First-principles data

compound & space group & case & functional & remark & result & lab value \\
\hline
LaNi2Ga & - & (10-10) film, film thickness ~11 Å, plane indexed on the ordered lattice & DFT-r2SCAN & - & work function 3.33 eV & - \\
orthorhombic Au3Ag2In & No. 59 & - & DFT-r2SCAN & - & electronic density of states near the Fermi level (within about 0.4 eV) 0.257 states/eV per atom & - \\
tetragonal SrSc4Ni5 & No. 123 & - & WC & - & electronic density of states near the Fermi level (within about 0.2 eV) 0.641 states/eV per atom & - \\
triclinic Ag7Cu2 & No. 2 & - & DFT-HSE06 & - & electronic density of states near the Fermi level (within about 0.2 eV) 0.212 states/eV per atom & - \\
trigonal TaMoS3Se & No. 164 & neutral antisite Se on the S sublattice (site 3 of 3), supercell size: 36 atoms, reference: pure elements & MACE-MPA-0 (machine-learned potential) & doubtful: it includes the strain energy of another functional's geometry & formation enthalpy 0.43 eV & - \\
tetragonal Zr4NbZn3 & No. 123 & - & DFT-PBEsol & - & unit cell dimension a 3.372 Å; cell parameter along the c axis 12.91 Å & - \\
LaRuSi2 & P21/m & Pt substituting for Ru, 1 in 8 & DFT-r2SCAN & - & substitution energy E_sub -0.59 eV & - \\
CaSnO3 & R-3 & Co substituting for Sn, 1 in 8 & HSEsol & - & calculated width of the largest electronic gap close to E_F 2.467 eV; calculated energy gap between occupied and unoccupied states 2.467 eV; total magnetization of the cell 5 Bohr magnetons; maximum atom-resolved spin moment 3.347 Bohr magnetons & undoped CaSnO3 (R-3): band gap = 4.4 eV (powder, optical absorption) \\
Y9In3N2 & P-3m1 & P substituting for N, 1 in 4 & DFT-PBEsol & - & substitution energy E_sub 1.75 eV & - \\
hexagonal MgRh6Si4 & No. 187 & neutral Rh-site vacancy (4-fold site), simulation box of 33 atoms & DFT-PBEsol & - & electronic density of states near the Fermi level (within about 0.4 eV) 0.361 states/eV per atom & - \\
(110) cubic MgScZrIr surface & No. 216 & 14.1-Å-thick slab & r2SCAN+D3(BJ)-ATM & doubtful: the cells may differ in a second way, such as a distortion that only some of them made, so their differences needn't come from the stated change & surface energy γ 1.22 J/m^2 & - \\
orthorhombic BiNO4 & No. 39 & sheet, 1-layer & HSE06+D3 & - & average nearest-neighbor distance 1.566 Å; thickness between the outermost atoms 9.065 Å; unit cell dimension a 5.665 Å; b 5.779 Å & - \\
chalcopyrite CdSnAs2 & - & Mo-on-Cd substitution, 1 of 8 replaced & DFT-PBEsol & - & substitution energy E_sub 2.02 eV & - \\
tetragonal Rb2Cu2TiS4 & No. 132 & Hf-on-Ti substitution, 1 of 4 replaced & DFT-HSE06 & - & calculated width of the largest electronic gap close to E_F 2.767 eV; calculated energy gap between occupied and unoccupied states 2.767 eV & undoped Rb2Cu2TiS4 (P42/mcm): band gap = 2.19 eV (optical absorption) \\
(0001) trigonal Pt2Ga2Al surface & No. 164 & 10.3-Å-thick slab & DFT-PBEsol & - & electronic density of states near the Fermi level (within about 0.2 eV) 0.229 states/eV per atom & - \\
(10-10) rhombohedral IrCo2NiGa4 surface & No. 166 & 4.7-Å-thick slab & r2SCAN+rVV10 & doubtful: it includes the strain energy of another functional's geometry & surface energy γ 1.84 J/m^2 & - \\